* Zr2BaAs (#63): r²SCAN average volume per atom 31.3 Å3/atom
* CaBaGeO4 (#62): r²SCAN average volume per atom 15.6 Å3/atom
* Bi2ZnTiMoO9 (C2): r2SCAN+rVV10 average volume per atom 12.8 Å3/atom
* HgMoO4 (P2/c): r2SCAN+U average volume per atom 13.0 Å3/atom [lab value: HgMoO4 (C2/c): volume 13.58 Å³/atom (diffraction)]
* GaNi3Mn2 (#71): r²SCAN average volume per atom 12.2 Å3/atom
* TiZr2N (#71): r²SCAN average volume per atom 16.9 Å3/atom
* PtTeO3 (Pnma): HSE06+D3 average volume per atom 13.8 Å3/atom
* CoAs2 (Fm-3m): r²SCAN average volume per atom 15.7 Å3/atom [lab value: CoAs2 (P21/c): volume 15.42 Å³/atom (diffraction)]
* Mg4Bi2O9 (#165): r²SCAN average volume per atom 11.7 Å3/atom
* Sc2VO8P (#119): r²SCAN average volume per atom 11.1 Å3/atom
* RbPb2Br5 (I4/mcm): r2SCAN+rVV10 average volume per atom 31.7 Å3/atom [lab value: volume 32.05 Å³/atom (diffraction)]
* Mg16Si7PoO32 (#215): r2SCAN0 average volume per atom 9.6 Å3/atom